DFT results

Compound	Symmetry	System	Method	Remark	Result	experimental value
TiMoS4	P-6m2, hexagonal	-	r2SCAN+D3(BJ)	-	density 4.079 g/cm³; mean distance to the nearest neighbour 2.413 Å; lattice constant a 3.243 Å; lattice constant c 12.16 Å; mean distance from the Ti site to its 6 nearest neighbours 2.408 Å	-
NiAs-type MnSb	P63/mmc	spins ferromagnetic	AM05	-	net magnetic moment 1.57 μB/atom	MnSb (P63/mmc): saturation moment per atom = 1.75 μB
Sn2GeSiO8	Cmmm, orthorhombic	under biaxial strain of -0.5% in the (010) plane	MACE-MPA-0 (machine-learned potential)	-	volume 10.6 Å³/atom	-
PbPS3	P21/c, monoclinic	in the PbPSe3 lattice	DFT (LDA)	-	hole mass (harmonic mean over directions) 2.016 m_e	-
Hf2ZrS3Se3	-	2D sheet, uniaxially strained by +1% along a shortest lattice vector	DFT-PBEsol	-	ionization energy 5.83 eV	-
CuAu-ordered In0.5Ga0.5Sb	-	-	PBE+D3(BJ)	-	volume 31.9 Å³/atom	-
Al4As3P	P-43m	-	GFN1-xTB (tight binding)	without LO-TO splitting	highest zone-center phonon frequency 387 cm-1	-
wurtzite ZnTe	P63mc	-1% uniaxial strain along [0001]	HSE06@PBE	-	calculated smallest direct gap 2.302 eV	ZnTe (P63mc): band gap = 2.3 eV (nanostructure, micro-photoluminescence of single nanowires at room temperature)
BaAg2S2	P-3m1	-	DFT (LDA)	-	formation energy -1.07 eV/atom	-
rock-salt ZrC	-	+4.5% [001] uniaxial strain	DFT-PBE	-	volume 13.5 Å³/atom	unstrained ZrC (Fm-3m): volume = 12.98 Å³/atom (298 K, diffraction)
Fe2CoPt2	I4mm, tetragonal	-	DFT-PBE	-	density of states within about 0.2 eV of the Fermi level 0.722 states/eV per atom; spin polarisation near the Fermi level -37.78 %; largest spin moment on one atom 2.782 μB	-
MgTiO3	Pm-3m, cubic	-	hybrid DFT (HSE06)	-	calculated band gap 3.10 eV	MgTiO3 (R-3): band gap = 3.7 eV (298 K)
PtCo3Ge2Si2	Pm	+2% uniaxial strain along [001], other dimensions held	DFT (r2SCAN)	-	calculated band gap 0.00 eV	-
Pb2SiN2Cl2	C2/m	at 2 GPa	optB88-vdW	-	calculated smallest direct gap 2.450 eV	-
ScGa3C3	P63/mmc, hexagonal	in the ScAl3C3 lattice	DFT-PBE	-	mean distance to the nearest neighbour 2.077 Å; mean distance from the Ga site to its first shell of neighbours 2.041 Å	-
Bi2OSeCl2	P-4m2, tetragonal	-	SevenNet-l3i5 (machine-learned potential)	-	volume 23.6 Å³/atom	-
LaHg3	Pm-3m, cubic	-	PET-OMAD-S (machine-learned potential)	-	formation energy -0.45 eV/atom	-
ordered ZnS0.5Se0.5	P3m1, trigonal	P3m1 atomic arrangement with 12% mixed pairs	DFT-PBEsol	-	formation energy -0.73 eV/atom	-
NbAl5	R-3c, rhombohedral	-	DFT-PBEsol	-	volume 16.1 Å³/atom	-
GeSiO4	P321	+2% biaxial strain in the (0001) plane	PET-OMat-S (machine-learned potential)	-	energy relative to the unstrained cell 2.825 meV/atom; mean in-plane stress, positive in tension 1.296 GPa	-
D022 TiAl3	I4/mmm, tetragonal	-	DFT-PBEsol	without LO-TO splitting	highest zone-center phonon frequency 350 cm-1	-
AuFeSe2	R3m, rhombohedral	-	MACE-MPA-0 (machine-learned potential)	-	volume 23.9 Å³/atom	-
BaCaPt3O8	R3m	-	DFT (LDA)	-	volume 13.9 Å³/atom	-
LaNbO4	P2/c, monoclinic	-	WC	-	calculated smallest direct gap 3.515 eV	LaNbO4 (monoclinic fergusonite, C2/c): band gap = 4.35 eV (powder, UV-vis diffuse reflectance)
NaCl-type CsH	-	-	HSE06@PBE	-	calculated band gap 3.16 eV	band gap = 4.4 eV (at zero pressure)
HfZr3O8	Pmm2	+1% biaxial strain in the (010) plane	SevenNet-l3i5 (machine-learned potential)	-	volume 11.8 Å³/atom	-
Li2VF6	P-3m1, trigonal	-	DFT-PBE	-	net magnetic moment 0.11 μB/atom	-
KYHf2S6	Amm2, orthorhombic	-	PBE0@PBE	-	calculated band gap 2.31 eV	-
Pb2HfTiO6	I4mm, tetragonal	under biaxial strain of +1% in the (100) plane	PET-OMAD-S+D3(BJ) (machine-learned potential)	-	volume 13.0 Å³/atom	-
wurtzite BeTe	-	under biaxial strain of -2.25% in the (0001) plane	DFT-PBEsol	without LO-TO splitting	highest zone-center phonon frequency 524 cm-1	BeTe (F-43m): highest zone-centre phonon = 461 cm⁻¹ (film, Raman scattering)
L10 PtNi	P4/mmm	at 16 GPa	SevenNet-0 (machine-learned potential)	-	volume 12.6 Å³/atom	-
Cs2HfI6	Fm-3m	+3% biaxial strain in the (110) plane, other dimensions held	DFT-PBE	-	energy relative to the unstrained cell 3.861 meV/atom; mean in-plane stress, positive in tension 0.386 GPa	-